First-principles data

At the DFT-PBE level, InGaAl2P4 (space group P3m1) (P3m1 order with 30% unlike pairs) (remark: doubtful: it includes the strain energy of another functional's geometry) shows a ΔHf of -0.45 eV per atom.
According to DFT-PBE, thortveitite-type Mg2As2O7 (-2% uniaxial strain along [100]) has an atomic volume of 12.2 Å3/atom. Measurements on unstrained Mg2As2O7 (C2/m) find a volume of 11.77 Å³/atom (diffraction).
At the DFT (LDA) level, ZrCoSb (space group F-43m) (on the lattice of ZrCoBi) shows a directionally averaged hole effective mass (harmonic mean) of 1.243 m_e and a maximum spin magnetic moment on a single atom of 0.000 μ_B.
At the PET-MAD-S 1.6 (machine-learned potential) level, I6 Ti1 Zn1 (space group R-3) shows a Hill-averaged shear modulus GH of 12.85 GPa, a Young's modulus (Voigt–Reuss–Hill average) of 32.84 GPa, a C11 of 39.04 GPa, a C12 of 12.98 GPa, a C13 of 15.81 GPa and a C33 of 59.29 GPa.
At the DFT-r2SCAN level, As1 Co1 Na1 O4 (space group R-3) shows a maximum spin magnetic moment on a single atom of 2.690 μ_B.
According to DFT-r2SCAN, O1 S3 Ti2 (space group Amm2) (+1.6% uniaxial strain along [010], other dimensions held) has a calculated energy gap of 0.00 eV.
At the DFT-PBEsol level, Cd1 In4 Mg1 O8 (space group F-43m) (-2% uniaxial strain along [110]) shows a calculated energy gap of 1.36 eV.
At the rVV10 level, Cd1 O4 Sn3 (space group P4mm) shows a directionally averaged hole effective mass (harmonic mean) of 1.010 m_e.
At the SevenNet-l3i5+D3(BJ) (machine-learned potential) level, In4 S1 Se2 Te1 (space group P3m1) shows an atomic volume of 30.4 Å3/atom.
According to PET-OMat-S (machine-learned potential), Li1 Mg1 P1 (space group P4/nmm) has a C44 of 57.65 GPa.
According to DFT-PBEsol, Cu1 Zr1 (space group R-3m) has a density of states within about 0.2 eV of the Fermi energy of 1.062 states/eV per atom, an average Fermi velocity of 3.987 10⁵ m/s and a total-energy difference E − E_Cm of 328.0 meV per atom.
According to SevenNet-0 (machine-learned potential), ordered W0.5Mo0.5N (space group P3m1) (+0.75% biaxial strain in the (11-20) plane) has an atomic volume of 12.1 Å3/atom.
At the PBE+D3(BJ) level, TiReSe4 (space group P-6m2) (on the lattice of WReSe4) shows a density of states within about 0.2 eV of the Fermi energy of 0.748 states/eV per atom, a near-EF spin polarization of 19.64 % and a maximum spin magnetic moment on a single atom of 0.380 μ_B.
At the GW (G0W0 from PBE) level, Br1 Li1 (space group Fm-3m) (on the lattice of LiCl) shows a calculated energy gap of 7.85 eV. Experiment gives unstrained Br1 Li1 (rock salt, Fm-3m) a band gap of 7.6 eV (mostly low-temperature values).
At the DFT-PBEsol level, Pt3Pd5Ge8 (space group Pm) shows a density of states within about 0.4 eV of the Fermi energy of 0.308 states/eV per atom.
At the DFT-PBEsol level, In3GaPAs3 (space group Pmm2) (-3% biaxial strain in the (001) plane, other dimensions held) shows an energy difference ΔE with respect to the unstrained lattice of 21.02 meV per atom and an avg. in-plane stress (+ = tension) of -4.591 GPa.